Calculated properties

* BiCu3O4 (Pm-3n): r²SCAN+U nearest neighbours (Cu–O) 2.02 Å, nearest neighbours (Bi–O) 2.47 Å
* InPTe4 (P-42c): r²SCAN+rVV10 elastic constant (C11) 40.2 GPa, elastic constant (C12) 3.1 GPa, elastic constant (C13) 8.8 GPa, elastic constant (C33) 21.6 GPa, elastic constant (C44) 7.5 GPa, elastic constant (C66) 1.0 GPa
* SrCa3IrO6 (C2), Ir-193 Moessbauer spectrometry: r²SCAN isomer shift against Ir metal (Ir) -0.77 mm/s
* La2Pt2Cu (C2/m): r²SCAN absorption of a small sphere in water (400 to 700 nm) 16 μm²/μm³, absorption of a small sphere in water (700 to 1350 nm) 6.4 μm²/μm³
* KLiHfTe3 (P21/m): r²SCAN+rVV10 energy of formation -1.13 eV per atom
* NaBr11 (P-1): r²SCAN+rVV10 electrons per atom (filled shells, Br 4p) 5.1, band centre from the valence band top (filled shells, Br 4p) -2.08 eV
* Li2MnSiO4 (Pc): r²SCAN+U Neel temperature 7.5 K, mean field temperature 15 K, Curie Weiss temperature -17 K, magnon bandwidth 1.7 meV, fastest magnon speed 1.1 km/s, slowest magnon speed 0.26 km/s [experiment: Li2MnSiO4 (Pmn21): Néel temperature 12 K (from the magnetic susceptibility, on a powder)]
* ScRhPtIn (I-4m2): r²SCAN interband ε2 (0.5 eV) 26, interband ε2 (0.75 eV) 23, interband ε2 (1 eV) 21, interband ε2 (1.25 eV) 23, interband ε2 (1.5 eV) 22, interband ε2 (2 eV) 18
* C7H4BClF3KO (P21/c): r²SCAN+rVV10 mean Bader basin volume (F) 14.6 Å³
* Ga3Al (Cmmm): r²SCAN unscreened plasma energy of free electrons 12.00 eV, least unscreened plasma energy over polarisations 11.76 eV, lowest plasmon 14.17 eV, plasmonic quality −ε1/ε2 at 633 nm 4.3, sunlight absorbed by an opaque piece 6 %, daylight through a 10 nm film 8 %
* Sr3GaRhO6 (R-3c): r²SCAN volume 13.2 Å³ per atom
* Sr3TeO6 (P21/c): HSE calculated band gap 5.15 eV